Task: estimate the Boltzmann equation in the hybrid HSE06 result for Magnéli phase tetravanadium heptoxide (remark: without scattering by spins).
Answer: ratio of maximum to minimum directional lattice thermal conductivity at 300 K from the Boltzmann transport equation with HSE06 1.34, lowest principal lattice thermal conductivity (LTC) at 300 K from an HSE06 phonon BTE calculation 10.32 W m-1 K-1, average lattice thermal conductivity at 300 K from the Boltzmann transport equation (HSE06) 12.06 W m-1 K-1 and average lattice thermal conductivity at 300 K for a grain size of 20 nm (HSE06) 4.55 W m-1 K-1

Q: What does r2SCAN's bands with HSE06+D3's correction to the gap (with spin-orbit coupling) give for tetragonal In2AsP in I-42d, no. 122 (temperature: 600, carriers: holes, doping: 19)?
A: The computed SOC-corrected band gap is 1.02 eV.

Q: What does r²SCAN give for the (11-3) surface of Sc2Ti3Si4 in P21/c?
A: The vacuum work function is 3.80 eV.

Q: What does r2SCAN, with HSE06's ε∞ give for CaFeOSe in Pnma?
A: The highest Γ-point phonon frequency including LO–TO splitting is 627 cm^-1.

Task: estimate the r²SCAN result for Tm2Mn3Ge5 in P4/mnc.
Answer: modulus of rigidity 47 GPa and modulus of elasticity 119 GPa

Q: What does r²SCAN give for tetragonal Ag8Cu in I4/mmm, no. 139?
A: The r²SCAN fraction of the positive part of CTE(300 K) compensated by modes with γi < 0 is 0.00 %, the mean linear thermal expansion coefficient at 300 K within the full quasi-harmonic approximation (r2SCAN) is 23.7 10⁻⁶/K and the Eα² at 300 K (Young's modulus E, mean linear CTE α from r2SCAN) is 33.4 J/(m³ K²).

Q: What does r2SCAN0 give for cubic CaNaP in F-43m, no. 216?
A: The formation energy per atom is -1.02 eV atom⁻¹.

Q: What does r²SCAN give for rhombohedral Cr3InMg2S8 in R-3m, no. 166?
A: The maximum local magnetic moment is 2.79 Bohr magnetons, the μ0M is 0.00 T and the energy gain of the FM state over the most stable alternative spin configuration is -7 meV per magnetic atom.

Q: What does r²SCAN give for hexagonal AgYbGe in P-62m, no. 189 (remark: the magnetic order is undecided)?
A: The maximum local magnetic moment is 0.36 Bohr magnetons, the μ0M is 0.08 T, the abs(P(EF)) is 71 % and the energy gain of the FM state over the most stable alternative spin configuration is 1 meV per magnetic atom.
When it is measured, the ordered moment is 1.62 μB (for Yb, neutron diffraction).

Q: What does r²SCAN give for orthorhombic Au5V in Cmmm, no. 65?
A: The modulus of rigidity is 34 GPa and the modulus of elasticity is 96 GPa.

Task: estimate the MPB, on r2SCAN+rVV10 with the gap of HSE06 result for 3R-indium(II) selenide.
Answer: short-wavelength limit of anomalous group-velocity dispersion in a waveguide 1386 nm

Q: What does Boltzmann equation in r2SCAN+U+rVV10, with V's mass set to 24.3 give for monoclinic VCa2Cl6 in C2/m, no. 12 (temperature: 300, mass of: V, mass: 24.3) (remark: without scattering by spins)?
A: The κph ∥ c (300 K, phonon BTE, r2SCAN+U, mass of one atomic species changed) is 2.23 W m-1 K-1.

Q: What does r2SCAN+rVV10 give for the (110) surface of Ba4In2Te2Se5 in P4/mbm?
A: The γ_surf is 0.62 J/m².

Task: estimate the DD-r2SCANH with spin-orbit coupling result for rhombohedral Ba2K2O3 in R-3m, no. 166.
Answer: DD-r²SCANH direct–fundamental gap difference Eg,dir − Eg 0.39 eV

Task: estimate the r²SCAN result for LaLu3S6 in P21/m.
Answer: r2SCAN-BTE phonon thermal conductivity at 300 K, maximised over all directions 4.34 W m-1 K-1

Q: What does r²SCAN give for a cubic perovskite PaKO3(100) slab (remark: may be polar)?
A: The γ_surf is 1.43 J/m².

Q: What does r2SCAN+U give for triclinic Co4K10O9 in P1, no. 1?
A: The density ρ is 2.92 g/cc and the energy relative to competing phases is -3 meV per atom.

Task: estimate the r²SCAN result for YPt2Au3 in P6/mmm.
Answer: density ρ 15.32 g/cc, energy relative to competing phases 125 meV per atom, atomisation energy per atom 4.82 eV atom⁻¹ and total density of states (TDOS) at EF 0.28 per eV per atom

Task: estimate the G0W0@r2SCAN (with r2SCAN's spin-orbit coupling added) result for monoclinic Re3Tl2S6 in C2/c, no. 15.
Answer: computed minimum direct band gap (G0W0+SOC) 2.02 eV and smallest vertical gap minus band gap by single-shot GW including spin-orbit effects 0.13 eV

Task: estimate the r2SCAN+rVV10 result for orthorhombic distrontium stannate in Cmce, no. 64.
Answer: magnetization M 0.00 μB/atom

Task: estimate the r²SCAN result for monoclinic InZnAgTe3 in Cm, no. 8.
Answer: lowest phonon frequency ω_min across Γ (acoustic modes excluded) and the cell-doubling q-points from r2SCAN 25 cm^-1

Q: What does r²SCAN give for an orthorhombic ZnCd2Ba6(010) slab in Fmmm, no. 69?
A: The γ_surf is 0.26 J/m².

Q: What does r²SCAN give for rhombohedral SnNi2ZrScSb in R3m, no. 160?
A: The modulus of rigidity is 77 GPa and the modulus of elasticity is 191 GPa.

Task: estimate the phonons alone in r2SCAN, at 300 K result for hexagonal AlPd2Ca in P63/mmc, no. 194.
Answer: electron mean free path λ at 300 K (r2SCAN, with any SOC correction) 12.8 nm and resistivity due to electron-phonon scattering at 300 K 8.92 μΩ cm